Relaxed structures from a DFT study of Pd on Cd's site in CdS (P63mc)

They can include metastable forms and reference structures, such as a clean host or a free molecule. Learned potentials proposed many of the starting structures, and made any amorphous part.

A periodic cell (Cd23PdS24, atomic moments summing to 1.6 μB), relaxed in r2SCAN+rVV10:
48
Lattice="8.2872 0 -6.7361 -4.1436 7.1769 -6.7361 4.1436 7.1769 6.7361" pbc="T T T"
S 4.103 4.775 -7.57
S 2.065 8.383 -7.613
S 6.174 8.41 -7.632
Cd 4.214 2.385 -6.725
Cd 2.043 5.991 -6.734
Cd 6.128 6.042 -6.738
Cd 8.272 9.527 -6.736
Cd 4.12 9.602 -6.738
S 8.29 2.429 -4.419
S 4.14 2.388 -4.181
S -2.062 5.967 -4.175
S 2.039 5.985 -4.189
S 6.187 6.003 -4.197
S 0.004 9.558 -4.231
S 4.149 9.575 -4.203
S 8.318 9.553 -4.188
S 6.226 13.172 -4.232
Cd 6.265 1.225 -3.428
Cd 4.122 4.792 -3.372
Cd 8.272 4.777 -3.426
Cd -2.11 8.396 -3.448
Cd 2.075 8.38 -3.362
Cd 6.228 8.39 -3.355
Cd 0.005 11.944 -3.381
Cd 4.156 11.978 -3.387
Cd 8.28 11.959 -3.375
Cd 2.079 1.17 -3.333
Cd -0.005 4.78 -3.278
S 8.298 4.812 -0.875
S 2.005 1.088 -0.788
S 4.097 4.758 -0.829
S 2.077 8.345 -0.821
S 6.269 8.36 -0.818
S 10.535 8.47 -0.756
S -0.011 11.917 -0.84
S 4.156 11.92 -0.85
S -0.104 4.777 -0.731
Pd 0.122 2.458 -0.102
Cd 4.088 2.339 -0.039
Cd 6.19 5.948 -0.026
Cd 2.024 5.954 0.03
Cd 10.386 6.021 -0.043
Cd 4.173 9.534 0.003
Cd 2.078 13.058 0.021
S 6.214 5.972 2.517
S 4.179 9.588 2.541
S 2.079 6.011 2.572
Cd 2.126 8.404 3.421

A periodic cell (Cd23PdS24, charge +2, atomic moments summing to 1.5 μB), relaxed in r2SCAN+rVV10 with forces of up to 0.13 eV/Å left:
48
Lattice="8.2872 0 -6.7361 -4.1436 7.1769 -6.7361 4.1436 7.1769 6.7361" pbc="T T T"
S 4.116 4.774 -7.575
S 2.05 8.39 -7.588
S 6.202 8.362 -7.585
Cd 6.255 13.162 -6.76
Cd 4.174 2.402 -6.715
Pd 8.268 2.385 -6.723
Cd 2.051 5.983 -6.727
Cd 6.166 5.974 -6.741
Cd 4.135 9.589 -6.724
S 8.321 2.405 -4.365
S 4.147 2.384 -4.18
S -2.062 5.976 -4.174
S 2.055 5.979 -4.186
S 6.211 5.982 -4.218
S 0.007 9.565 -4.22
S 4.152 9.585 -4.197
S 8.303 9.564 -4.193
S 6.231 13.185 -4.234
Cd 6.233 1.202 -3.382
Cd 0.004 4.76 -3.356
Cd 4.141 4.795 -3.388
Cd 8.279 4.812 -3.389
Cd -2.051 8.372 -3.378
Cd 2.085 8.377 -3.371
Cd 6.224 8.382 -3.377
Cd 0.02 11.946 -3.38
Cd 4.154 11.988 -3.389
Cd 8.278 11.962 -3.378
S 8.299 4.811 -0.856
S 4.122 11.982 -0.851
S 1.877 1.257 -0.762
S -0.039 4.592 -0.771
S 4.123 4.771 -0.848
S 2.069 8.321 -0.836
S 6.266 8.359 -0.84
S 10.533 8.481 -0.819
S 0.003 11.94 -0.844
Cd 4.162 9.562 -0.059
Cd 4.11 2.394 -0.008
Cd 2.067 5.943 0.024
Cd 6.199 5.966 0.001
Cd 0.008 9.54 0.004
Cd 2.049 13.122 0.03
S 6.215 6 2.538
S 4.16 9.58 2.486
S 2.082 5.982 2.551
Cd 2.111 8.397 3.323
Cd 6.19 8.381 3.368

A periodic cell (Cd23PdS24, charge +4), relaxed in r2SCAN+rVV10:
48
Lattice="8.2872 0 -6.7361 -4.1436 7.1769 -6.7361 4.1436 7.1769 6.7361" pbc="T T T"
Cd 4.128 4.828 -10.066
S 6.171 8.317 -7.672
S 2.173 8.372 -7.669
S 4.158 4.858 -7.544
Cd 2.062 6.042 -6.672
Cd 6.219 6.004 -6.665
Cd 8.225 9.404 -6.72
Cd 4.213 9.559 -6.69
Cd 6.298 12.867 -6.657
Pd 8.323 2.403 -6.58
Cd 0.516 9.826 -6.604
Cd 3.687 2.705 -6.503
S 8.265 2.677 -4.322
S 6.188 6.063 -4.168
S 0 9.544 -4.216
S 4.106 9.638 -4.179
S 8.253 9.63 -4.182
S 6.263 13.25 -4.214
S 4.121 2.456 -4.078
S -2.056 6.015 -4.083
S 2.016 6.011 -4.142
Cd 6.248 1.276 -3.459
Cd -2.13 8.45 -3.463
Cd 6.179 8.451 -3.381
Cd 0.058 11.912 -3.366
Cd 4.188 12.041 -3.404
Cd 4.121 4.901 -3.345
Cd 8.266 5.003 -3.28
Cd 2.087 8.387 -3.308
Cd 0.011 4.832 -3.169
S 0.979 0.751 -1.181
S 11.385 8.002 -1.179
S 4.179 12.04 -0.872
S 4.137 4.839 -0.823
S 8.291 4.798 -0.788
S 2.042 8.271 -0.785
S 6.217 8.384 -0.844
S 0.047 11.77 -0.841
S 0.027 4.595 -0.569
Cd 4.092 9.602 -0.182
Cd 6.231 6.021 0.013
Cd 2.115 5.947 0.167
Cd 2.074 12.726 0.227
S 4.155 9.784 2.382
S 6.218 5.993 2.546
S 2.14 6.031 2.68
Cd 6.118 8.419 3.046
Cd 2.115 8.51 2.977

A periodic cell (Cd23PdS24, charge +4, atomic moments summing to 1.4 μB), relaxed in r2SCAN+rVV10:
48
Lattice="8.2872 0 -6.7361 -4.1436 7.1769 -6.7361 4.1436 7.1769 6.7361" pbc="T T T"
Cd 1.861 8.263 -9.996
S 4.093 4.816 -7.631
S 6.139 8.382 -7.612
S 2.029 8.349 -7.54
Cd 8.228 9.558 -6.823
Cd 2.019 5.982 -6.719
Cd 6.103 6.017 -6.734
Cd 4.08 9.536 -6.732
Cd 0.02 9.585 -6.685
Cd 3.698 2.611 -6.645
Cd 6.149 12.657 -6.614
S 7.654 1.975 -5.98
S 8.205 9.584 -4.264
S 4.124 2.388 -4.234
S -2.142 5.97 -4.248
S 2.056 5.976 -4.209
S 6.143 5.953 -4.245
S 0.011 9.564 -4.19
S 4.114 9.563 -4.227
S 6.175 13.145 -4.211
S 8.207 2.347 -4.088
Cd -0.046 4.816 -3.481
Cd 4.098 4.77 -3.364
Cd 8.248 4.98 -3.397
Cd -1.925 8.275 -3.357
Cd 6.164 8.342 -3.448
Cd 2.082 8.353 -3.364
Cd 4.113 11.92 -3.367
Cd 8.257 11.948 -3.404
S 2.204 1.074 -0.908
S 4.114 4.744 -0.858
S 8.195 4.732 -0.913
S -0.085 4.916 -0.921
S 6.184 8.291 -0.918
S 4.132 11.939 -0.851
S -0.024 11.964 -0.899
S 2.035 8.362 -0.816
Pd 0.771 2.82 -0.631
Cd 2.079 5.956 -0.062
Cd 4.148 9.547 -0.087
Cd 6.163 5.944 0.003
Cd 2.047 13.051 -0.006
S 2.078 5.929 2.483
S 6.218 5.942 2.505
S 4.187 9.591 2.485
Cd 2.051 8.388 2.689
Cd 4.162 4.777 3.319
Cd 6.205 8.308 3.279

A periodic cell (Cd23PdS24, charge -2), relaxed in r2SCAN+rVV10 with forces of up to 0.12 eV/Å left:
48
Lattice="8.2872 0 -6.7361 -4.1436 7.1769 -6.7361 4.1436 7.1769 6.7361" pbc="T T T"
Cd 4.156 4.807 -10.131
Cd 6.162 8.388 -10.091
S 4.134 4.753 -7.586
S 6.204 8.341 -7.536
S 2.021 8.352 -7.541
Cd 2.053 5.936 -6.771
Cd 6.282 5.897 -6.787
Cd -2.099 6.079 -6.82
Cd 4.114 9.549 -6.766
Pd 8.371 2.485 -6.561
S -2.072 6 -4.258
S 4.138 2.373 -4.243
S 8.277 2.368 -4.203
S 2.085 5.962 -4.23
S 6.235 5.962 -4.222
S -0.02 9.564 -4.213
S 4.141 9.557 -4.209
S 8.304 9.576 -4.213
S 6.205 13.16 -4.217
Cd 6.243 1.22 -3.363
Cd 8.306 4.71 -3.37
Cd -0.021 4.787 -3.357
Cd 4.164 4.756 -3.389
Cd 2.05 8.358 -3.399
Cd 6.234 8.355 -3.399
Cd 4.135 11.966 -3.396
Cd 2.068 1.216 -3.309
Cd 10.365 8.365 -3.265
S -0.024 4.639 -0.869
S 2.044 8.338 -0.859
S 6.197 8.359 -0.858
S 4.104 11.934 -0.854
S 1.911 1.274 -0.821
S 4.11 4.764 -0.841
S 8.274 4.785 -0.811
S 10.515 8.469 -0.778
S -0.034 11.965 -0.844
Cd 1.955 5.898 -0.053
Cd 10.334 6.097 -0.05
Cd 8.36 9.486 -0.067
Cd 4.017 2.33 -0.041
Cd 6.179 5.962 -0.017
Cd 4.11 9.535 -0.015
Cd -0.011 9.572 -0.021
S 2.047 5.999 2.504
S 6.195 5.988 2.525
S 4.13 9.561 2.503
Cd 4.109 4.789 3.346

A periodic cell (Cd23PdS24, charge +1, atomic moments summing to 2.3 μB), relaxed in r2SCAN+rVV10 with forces of up to 0.13 eV/Å left:
48
Lattice="8.2872 0 -6.7361 -4.1436 7.1769 -6.7361 4.1436 7.1769 6.7361" pbc="T T T"
S 4.123 4.772 -7.576
S 6.21 8.348 -7.593
S 2.056 8.384 -7.592
Cd 6.205 5.942 -6.762
Cd 4.147 2.393 -6.714
Pd 8.264 2.382 -6.724
Cd -2.107 5.989 -6.719
Cd 2.056 5.985 -6.738
Cd 4.145 9.566 -6.732
S 8.297 2.386 -4.356
S 4.139 2.389 -4.177
S -2.058 5.978 -4.179
S 2.064 5.982 -4.196
S 6.223 5.979 -4.229
S 0.013 9.573 -4.218
S 4.156 9.578 -4.202
S 8.307 9.563 -4.197
S 6.224 13.165 -4.225
Cd 6.227 1.195 -3.393
Cd 0.013 4.761 -3.364
Cd 4.15 4.799 -3.386
Cd 8.289 4.788 -3.4
Cd -2.053 8.381 -3.394
Cd 2.087 8.378 -3.373
Cd 6.231 8.372 -3.383
Cd 0.019 11.957 -3.375
Cd 4.15 11.976 -3.377
Cd 8.283 11.96 -3.381
Cd 2.05 1.213 -3.348
S 8.288 4.786 -0.861
S 1.923 1.285 -0.765
S 0.007 4.611 -0.787
S 4.14 4.787 -0.847
S 2.063 8.334 -0.837
S 6.235 8.368 -0.843
S 10.465 8.447 -0.786
S -0.005 11.95 -0.836
S 4.113 11.988 -0.837
Cd 4.126 2.406 -0.014
Cd 2.07 5.949 0.016
Cd 6.211 5.979 0.002
Cd 10.365 5.987 -0.024
Cd 0 9.55 -0.003
Cd 4.142 9.57 -0.041
S 6.22 6.005 2.544
S 4.15 9.573 2.503
S 2.083 5.988 2.551
Cd 2.103 8.392 3.37

A periodic cell (Cd23PdS24, charge +3, atomic moments summing to 0.8 μB), relaxed in r2SCAN+rVV10 with forces of up to 0.18 eV/Å left:
48
Lattice="8.2872 0 -6.7361 -4.1436 7.1769 -6.7361 4.1436 7.1769 6.7361" pbc="T T T"
Cd 6.036 8.511 -10.18
Cd 4.175 4.829 -10.093
S 6.191 8.285 -7.651
S 4.212 4.85 -7.563
S 2.144 8.36 -7.635
Cd 6.334 5.93 -6.7
Cd 2.099 6.018 -6.685
Cd 8.249 9.355 -6.661
Cd 4.221 9.54 -6.711
Cd 6.363 12.852 -6.67
Cd 3.783 2.667 -6.567
Cd 0.417 9.781 -6.629
S 8.118 2.72 -4.176
S 2.029 6 -4.167
S 6.176 6.099 -4.196
S -0.077 9.528 -4.237
S 4.06 9.641 -4.192
S 6.276 13.225 -4.217
S 4.092 2.434 -4.111
S -2.058 6.084 -4.136
S 8.262 9.601 -4.124
Cd 6.186 1.228 -3.418
Cd 4.134 4.886 -3.377
Cd 6.132 8.474 -3.365
Cd 4.178 12.049 -3.429
Cd 2.027 8.381 -3.34
Cd 0.033 11.891 -3.341
Cd -0.003 4.86 -3.199
Cd 8.25 5.091 -3.241
S 1.023 0.842 -1.267
S 11.423 8.033 -1.021
S 4.147 4.819 -0.851
S 4.176 12.088 -0.902
S 8.315 4.812 -0.753
S 2.049 8.249 -0.812
S 6.206 8.385 -0.822
S 0.094 11.709 -0.824
S 0.109 4.517 -0.63
Cd 4.053 9.65 -0.217
Cd 6.224 6.002 0.017
Cd 2.114 5.92 0.148
Cd 2.07 12.903 0.141
Pd 0.295 2.346 0.355
S 4.074 9.812 2.339
S 6.185 5.986 2.542
S 2.139 6.034 2.672
Cd 6.049 8.438 2.928
Cd 2.129 8.491 3.139

A periodic cell (Cd23PdS24, charge -1, atomic moments summing to 0.8 μB), relaxed in r2SCAN+rVV10 with forces of up to 0.15 eV/Å left:
48
Lattice="8.2872 0 -6.7361 -4.1436 7.1769 -6.7361 4.1436 7.1769 6.7361" pbc="T T T"
Cd 4.187 4.802 -10.129
S 4.139 4.765 -7.584
S 6.228 8.323 -7.557
S 2.066 8.359 -7.607
Cd 6.27 5.904 -6.767
Cd -2.038 6.013 -6.78
Cd -0.093 9.469 -6.791
Cd 4.147 9.551 -6.772
Cd 2.068 5.962 -6.749
Pd 8.012 2.228 -6.494
S 8.314 9.588 -4.253
S 4.179 2.349 -4.221
S 8.452 2.462 -4.172
S 2.077 5.941 -4.199
S -2.002 5.954 -4.219
S 6.244 5.965 -4.21
S 0.073 9.549 -4.233
S 4.187 9.571 -4.221
S 6.275 13.201 -4.245
Cd 6.351 1.271 -3.434
Cd 4.175 4.747 -3.393
Cd -1.992 8.346 -3.365
Cd 2.129 8.344 -3.385
Cd 6.267 8.363 -3.404
Cd 0.041 11.945 -3.407
Cd 4.206 11.987 -3.422
Cd 2.104 1.184 -3.254
Cd 0.016 4.723 -3.268
Cd 8.344 4.819 -3.337
S 10.406 8.393 -0.988
S 6.256 8.347 -0.866
S 0.033 11.935 -0.864
S 4.155 11.927 -0.878
S -0.063 4.523 -0.756
S 4.139 4.728 -0.847
S 8.319 4.796 -0.797
S 2.09 8.28 -0.843
S 1.886 1.226 -0.75
Cd 1.971 5.832 -0.069
Cd 10.422 6.047 -0.065
Cd 0.028 9.539 -0.057
Cd 4.167 9.526 -0.051
Cd 6.197 5.954 -0.021
Cd 8.368 9.527 -0.04
S 2.119 5.968 2.476
S 6.253 5.993 2.519
S 4.228 9.56 2.475
Cd 2.128 8.376 3.242

A periodic cell (Cd23PdS24, charge -1, atomic moments summing to 0.8 μB), relaxed in r2SCAN+rVV10:
48
Lattice="8.2872 0 -6.7361 -4.1436 7.1769 -6.7361 4.1436 7.1769 6.7361" pbc="T T T"
Cd 4.13 4.855 -10.09
S 2.002 8.389 -7.59
S 4.075 4.807 -7.546
S 6.169 8.345 -7.523
Cd 8.245 9.571 -6.751
Cd 6.221 5.924 -6.732
Cd 1.998 5.999 -6.715
Cd -2.1 6.061 -6.741
Cd 4.08 9.569 -6.744
Pd 7.862 2.238 -6.38
S 4.111 2.398 -4.186
S -2.058 6.001 -4.176
S 2.003 5.986 -4.164
S 6.174 6.022 -4.175
S 0.022 9.602 -4.208
S 4.114 9.618 -4.192
S 8.254 9.638 -4.212
S 6.211 13.245 -4.207
S 8.404 2.526 -4.113
Cd 6.293 1.323 -3.428
Cd 4.105 4.799 -3.362
Cd 6.196 8.423 -3.372
Cd 4.134 12.034 -3.385
Cd 8.272 4.895 -3.288
Cd -2.035 8.398 -3.334
Cd 2.063 8.386 -3.343
Cd 2.043 1.235 -3.203
Cd -0.049 4.765 -3.213
S 10.32 8.414 -0.949
S 4.077 4.767 -0.817
S 8.251 4.825 -0.752
S 2.014 8.301 -0.803
S 6.182 8.387 -0.835
S -0.024 11.967 -0.826
S 4.084 11.962 -0.842
S 1.815 1.275 -0.701
S -0.122 4.523 -0.705
Cd 3.993 2.326 -0.035
Cd 1.905 5.849 -0.023
Cd 6.131 5.997 0.017
Cd 10.36 6.068 -0.025
Cd 4.089 9.557 -0.018
Cd 8.291 9.569 -0.004
S 2.055 6.025 2.519
S 4.172 9.612 2.506
S 6.187 6.048 2.557
Cd 2.078 8.438 3.279
Cd 4.12 4.818 3.366

A periodic cell (Cd23PdS24, charge -2), relaxed in r2SCAN+rVV10:
48
Lattice="8.2872 0 -6.7361 -4.1436 7.1769 -6.7361 4.1436 7.1769 6.7361" pbc="T T T"
Cd 4.225 4.803 -10.026
S 2.022 8.448 -7.717
S 4.158 4.852 -7.496
S 6.22 8.332 -7.508
Cd 4.093 9.611 -6.851
Cd -2.081 6.125 -6.759
Cd 2.059 6.099 -6.795
Cd 4.134 2.448 -6.659
Cd 6.376 5.892 -6.726
Cd 6.475 13.414 -6.585
Pd 7.59 1.793 -6.136
S 4.177 9.566 -4.264
S -1.998 5.969 -4.193
S 2.104 5.998 -4.232
S 6.283 5.993 -4.162
S 0.081 9.579 -4.248
S 8.334 9.617 -4.232
S 4.072 2.405 -4.131
S 8.524 2.504 -4.118
S 6.237 13.1 -4.079
Cd 6.329 1.288 -3.682
Cd 4.185 4.811 -3.36
Cd 2.126 8.379 -3.378
Cd 6.274 8.41 -3.399
Cd 4.113 11.942 -3.375
Cd 8.391 4.852 -3.273
Cd -1.962 8.355 -3.322
Cd 2.046 1.205 -3.15
Cd 0.06 4.8 -3.243
S 10.17 8.407 -1
S 6.206 8.415 -0.861
S 0.037 11.979 -0.874
S 0.03 4.558 -0.767
S 4.191 4.81 -0.817
S 2.073 8.357 -0.838
S 4.12 12.009 -0.829
S 1.781 1.338 -0.677
S 8.447 4.881 -0.731
Cd 4.012 2.336 -0.097
Cd 2.001 5.898 -0.077
Cd 6.299 6.011 -0.037
Cd -0.007 9.596 -0.033
Cd 4.136 9.597 -0.033
S 2.13 6.039 2.472
S 6.24 6.045 2.523
S 4.242 9.631 2.482
Cd 4.166 4.802 3.307
Cd 2.18 8.438 3.269

A periodic cell (Cd23PdS24, charge -2), relaxed in r2SCAN+rVV10 with forces of up to 0.13 eV/Å left:
48
Lattice="8.2872 0 -6.7361 -4.1436 7.1769 -6.7361 4.1436 7.1769 6.7361" pbc="T T T"
Cd 4.149 4.837 -10.062
S 1.965 8.412 -7.764
S 4.082 4.825 -7.522
S 6.184 8.328 -7.488
Cd 4.026 9.556 -6.868
Cd 1.997 6.083 -6.792
Cd 4.082 2.414 -6.69
Cd 6.281 5.879 -6.736
Cd -2.152 6.125 -6.743
Cd 8.247 9.575 -6.727
Pd 7.661 1.912 -6.077
S 4.123 9.595 -4.277
S -2.046 5.98 -4.181
S 2.046 6.011 -4.229
S 6.196 6.016 -4.171
S 0.064 9.586 -4.248
S 8.288 9.616 -4.19
S 4.018 2.404 -4.15
S 6.171 13.12 -4.133
S 8.534 2.549 -4.024
Cd 6.315 1.318 -3.762
Cd 4.117 4.802 -3.36
Cd 2.098 8.39 -3.361
Cd 6.196 8.427 -3.396
Cd 4.074 11.969 -3.364
Cd 8.317 4.913 -3.306
Cd -1.963 8.36 -3.304
Cd 0.01 4.815 -3.22
Cd 1.998 1.226 -3.138
S 6.134 8.406 -0.854
S 10.213 8.382 -0.867
S 4.098 4.787 -0.814
S 8.274 4.839 -0.756
S 2.03 8.352 -0.823
S -0.028 11.957 -0.845
S 4.051 12.004 -0.819
S 1.738 1.339 -0.659
S -0.038 4.563 -0.744
Cd 3.985 2.306 -0.095
Cd 1.93 5.901 -0.033
Cd 6.161 6.009 0.006
Cd 4.078 9.603 0.008
Cd 10.399 6.072 0.063
S 2.093 6.084 2.514
S 4.17 9.639 2.518
S 6.175 6.054 2.556
Cd 4.111 4.795 3.34
Cd 2.122 8.463 3.389

A periodic cell (Cd23PdS24, charge -2), relaxed in r2SCAN+rVV10 with forces of up to 0.13 eV/Å left:
48
Lattice="8.2872 0 -6.7361 -4.1436 7.1769 -6.7361 4.1436 7.1769 6.7361" pbc="T T T"
Cd 4.164 4.817 -10.122
Cd 6.162 8.41 -10.092
S 4.152 4.763 -7.577
S 6.22 8.346 -7.538
S 2.054 8.358 -7.549
Cd 6.31 5.898 -6.787
Cd 2.074 5.95 -6.763
Cd -2.084 6.095 -6.795
Cd 4.138 9.552 -6.752
Pd 8.32 2.397 -6.661
S 8.295 2.379 -4.263
S 4.155 2.384 -4.236
S -2.057 6.008 -4.236
S 2.098 5.977 -4.22
S 6.247 5.971 -4.219
S -0.003 9.574 -4.203
S 4.154 9.572 -4.197
S 8.306 9.587 -4.21
S 6.216 13.173 -4.208
Cd 6.276 1.241 -3.372
Cd 8.314 4.702 -3.374
Cd 4.175 4.767 -3.382
Cd 2.066 8.372 -3.382
Cd 6.242 8.359 -3.39
Cd 4.149 11.979 -3.376
Cd 2.09 1.223 -3.298
Cd -0.003 4.807 -3.328
Cd 10.371 8.372 -3.282
S 1.953 1.284 -0.81
S 0.005 4.626 -0.843
S 4.119 4.771 -0.834
S 8.277 4.781 -0.814
S 2.058 8.36 -0.843
S 6.189 8.363 -0.849
S 10.471 8.447 -0.794
S 4.119 11.95 -0.836
S -0.016 11.983 -0.834
Cd 8.341 9.495 -0.06
Cd 4.062 2.337 -0.033
Cd 1.969 5.921 -0.047
Cd 6.189 5.964 -0.008
Cd 10.334 6.083 -0.041
Cd -0.003 9.587 -0.018
Cd 4.121 9.558 0.014
S 2.059 6 2.51
S 6.21 5.998 2.534
S 4.148 9.578 2.529
Cd 4.123 4.798 3.356

A periodic cell (Cd23PdS24, charge -1, atomic moments summing to 0.8 μB), relaxed in r2SCAN+rVV10 with forces of up to 0.13 eV/Å left:
48
Lattice="8.2872 0 -6.7361 -4.1436 7.1769 -6.7361 4.1436 7.1769 6.7361" pbc="T T T"
Cd 4.153 4.821 -10.113
S 4.104 4.782 -7.569
S 2.054 8.382 -7.598
S 6.193 8.367 -7.551
Pd 8.242 2.348 -6.67
Cd 2.04 5.988 -6.738
Cd 6.2 5.964 -6.739
Cd 4.119 9.588 -6.75
S 4.161 2.372 -4.215
S 8.395 2.466 -4.238
S -2.044 5.985 -4.198
S 2.05 5.967 -4.189
S 6.215 5.983 -4.185
S 0.035 9.567 -4.212
S 4.154 9.586 -4.201
S 8.286 9.603 -4.226
S 6.24 13.214 -4.235
Cd 6.328 1.281 -3.426
Cd 4.143 4.766 -3.382
Cd -2.058 8.393 -3.361
Cd 2.092 8.365 -3.364
Cd 6.233 8.38 -3.381
Cd 4.174 12.002 -3.405
Cd 2.086 1.198 -3.282
Cd -0.017 4.756 -3.276
Cd 8.31 4.793 -3.337
S 10.453 8.46 -0.918
S 4.145 11.925 -0.863
S 1.95 1.169 -0.773
S -0.11 4.637 -0.761
S 4.098 4.748 -0.834
S 8.297 4.826 -0.794
S 2.062 8.316 -0.822
S 6.239 8.361 -0.843
S -0.006 11.954 -0.847
Cd 10.392 6.094 -0.058
Cd 4.054 2.318 -0.031
Cd 1.952 5.879 -0.032
Cd 6.166 5.963 -0.016
Cd 4.151 9.532 -0.016
Cd 8.359 9.539 -0.035
Cd -0.006 9.561 -0.029
Cd 2.088 13.148 -0.015
S 2.081 5.992 2.51
S 6.222 5.998 2.524
S 4.186 9.576 2.507
Cd 4.151 4.788 3.347
Cd 2.087 8.392 3.314

A periodic cell (Cd47PdS48, atomic moments summing to 1.6 μB), relaxed in r2SCAN+rVV10:
96
Lattice="0 0 13.4722 12.4308 7.1769 0 0 14.3539 0" pbc="T T T"
Cd 2.019 5.947 0.008
Cd 2.073 13.059 0.012
Cd 10.27 13.22 0.01
S 0.009 2.423 2.299
S 4.134 2.396 2.513
S 2.071 5.986 2.543
S 6.208 5.983 2.531
S 10.365 5.996 2.515
S 4.148 9.566 2.537
S 8.292 9.579 2.535
S 2.068 13.147 2.543
S 6.207 13.164 2.532
S 10.332 13.183 2.547
S 12.428 16.747 2.536
S 8.275 16.765 2.528
Cd 2.028 1.22 3.281
Cd 10.411 8.408 3.29
Cd 12.411 11.945 3.296
Cd 4.142 4.779 3.365
Cd 8.295 4.807 3.357
Cd 2.071 8.379 3.376
Cd 6.225 8.373 3.369
Cd 4.143 11.959 3.371
Cd 8.275 11.969 3.376
Cd 6.201 15.561 3.357
Cd 10.346 15.57 3.372
Cd 12.417 19.142 3.365
S 2.05 1.211 5.835
S 10.389 8.394 5.841
S 12.426 11.951 5.845
S 4.137 4.784 5.907
S 8.296 4.804 5.899
S 2.073 8.367 5.915
S 6.229 8.378 5.91
S 4.142 11.959 5.909
S 8.29 11.961 5.915
S 6.203 15.56 5.898
S 10.354 15.552 5.911
S 12.418 19.146 5.905
Cd 0.008 2.406 6.736
Cd 4.117 2.385 6.726
Cd 2.051 5.966 6.737
Cd 6.211 5.981 6.734
Cd 10.361 6.017 6.733
Cd -0.001 9.574 6.728
Cd 4.149 9.565 6.738
Cd 8.317 9.561 6.732
Cd 2.067 13.18 6.703
Cd 6.215 13.164 6.725
Cd 10.375 13.151 6.73
Cd 8.279 16.759 6.72
S 2.079 13.159 9.242
S 0.033 2.413 9.268
S 2.046 5.966 9.282
S 6.204 5.978 9.273
S 10.365 6.021 9.28
S 0.006 9.567 9.265
S 4.154 9.554 9.277
S 8.324 9.553 9.279
S 6.217 13.157 9.263
S 10.373 13.153 9.271
S 4.123 16.733 9.273
S 8.283 16.76 9.259
Cd 4.13 4.778 10.102
Cd 8.294 4.801 10.09
Cd 2.073 8.364 10.104
Cd 6.237 8.372 10.105
Cd 0.004 11.966 10.077
Cd 4.144 11.954 10.088
Cd 8.292 11.959 10.085
Cd 2.066 15.527 10.142
Cd 6.214 15.553 10.088
Cd 10.354 15.554 10.082
Cd 10.416 8.408 10.153
Cd 12.42 11.956 10.181
S 4.104 4.764 12.638
S 8.305 4.843 12.632
S 2.072 8.347 12.645
S 6.281 8.366 12.645
S 4.153 11.913 12.627
S 8.259 11.96 12.623
S 6.191 15.558 12.631
S 10.322 15.589 12.622
S 12.417 19.108 12.615
S 10.551 8.482 12.701
S 12.316 11.966 12.72
S 2.006 15.442 12.681
Pd 0.142 2.476 13.349
Cd 4.074 2.352 13.441
Cd 10.399 6.042 13.442
Cd 6.187 5.966 13.461
Cd 4.171 9.524 13.467
Cd 8.371 9.571 13.47
Cd 6.194 13.158 13.464
Cd 12.424 16.726 13.468
Cd 8.255 16.793 13.459

A periodic cell (Cd47PdS48, charge -2), relaxed in r2SCAN+rVV10:
96
Lattice="0 0 13.4722 12.4308 7.1769 0 0 14.3539 0" pbc="T T T"
Cd 4.085 9.549 0.022
Cd 8.309 9.628 0.033
Cd 6.19 13.196 0.021
Cd 12.385 16.73 0.022
Cd 8.248 16.776 0.005
Cd 10.55 6.199 0.135
Pd 11.659 9.012 0.559
S 2.087 6.013 2.53
S 2.096 13.106 2.52
S 10.348 13.156 2.515
S 4.199 16.724 2.537
S 0.206 2.43 2.588
S 6.182 5.944 2.55
S 0.002 9.548 2.573
S 4.128 9.552 2.571
S 8.198 9.563 2.571
S 6.214 13.148 2.571
S 8.292 16.698 2.561
S 10.317 20.22 2.646
Cd 10.443 8.405 2.994
Cd 0.001 4.792 3.297
Cd 4.094 4.747 3.373
Cd 6.179 8.317 3.402
Cd 2.068 8.366 3.422
Cd 4.153 11.939 3.402
Cd 8.305 11.947 3.375
Cd 0.025 11.954 3.397
Cd 2.16 15.479 3.379
Cd 6.232 15.529 3.429
Cd 10.37 15.524 3.402
Cd 8.213 19.076 3.414
S 10.354 8.372 5.698
S -0.001 4.814 5.866
S 4.124 4.779 5.933
S 6.195 8.344 5.942
S 0.023 11.94 5.942
S 8.292 11.969 5.921
S 2.111 15.515 5.929
S 8.255 4.767 5.956
S 2.066 8.36 5.968
S 4.144 11.948 5.95
S 6.216 15.549 5.974
S 10.345 15.538 5.953
Cd 10.358 6.028 6.637
Cd 8.331 9.532 6.647
Cd 12.409 9.559 6.582
Cd 4.127 2.397 6.811
Cd 2.047 5.954 6.8
Cd 6.189 5.961 6.81
Cd 4.141 9.558 6.796
Cd 6.219 13.144 6.784
Cd 10.379 13.131 6.784
Cd 2.073 13.152 6.819
Cd 8.288 16.743 6.829
Cd 12.416 16.732 6.797
S 0.059 2.433 9.13
S 10.372 5.987 9.191
S 8.281 9.566 9.194
S 4.118 2.393 9.338
S 2.045 5.955 9.331
S 6.224 5.97 9.347
S 4.142 9.562 9.332
S 10.393 13.13 9.319
S 2.075 13.185 9.347
S 6.218 13.165 9.32
S 12.424 16.748 9.332
S 8.296 16.773 9.363
Cd 10.439 8.421 9.956
Cd 8.302 11.925 10.113
Cd 12.407 19.169 10.142
Cd 4.13 4.787 10.188
Cd 8.348 4.844 10.206
Cd 2.065 8.35 10.156
Cd 6.253 8.382 10.154
Cd 4.141 11.965 10.166
Cd 10.36 15.52 10.164
Cd 6.205 15.565 10.161
Cd 2.017 1.236 10.258
Cd -0.001 4.715 10.281
S 10.146 8.355 12.422
S 8.258 12.013 12.644
S 1.786 1.315 12.741
S 4.147 4.795 12.711
S 2.022 8.323 12.688
S 6.188 8.4 12.684
S 0.01 11.944 12.67
S 4.113 11.966 12.7
S 10.319 15.502 12.697
S 6.141 15.595 12.694
S 8.406 19.191 12.735
S 12.415 11.674 12.758
Cd 3.937 2.351 13.449
Cd 1.947 5.872 13.443
Cd 10.461 13.048 13.419
Cd 2.049 13.295 13.421
Cd 6.267 5.981 13.462
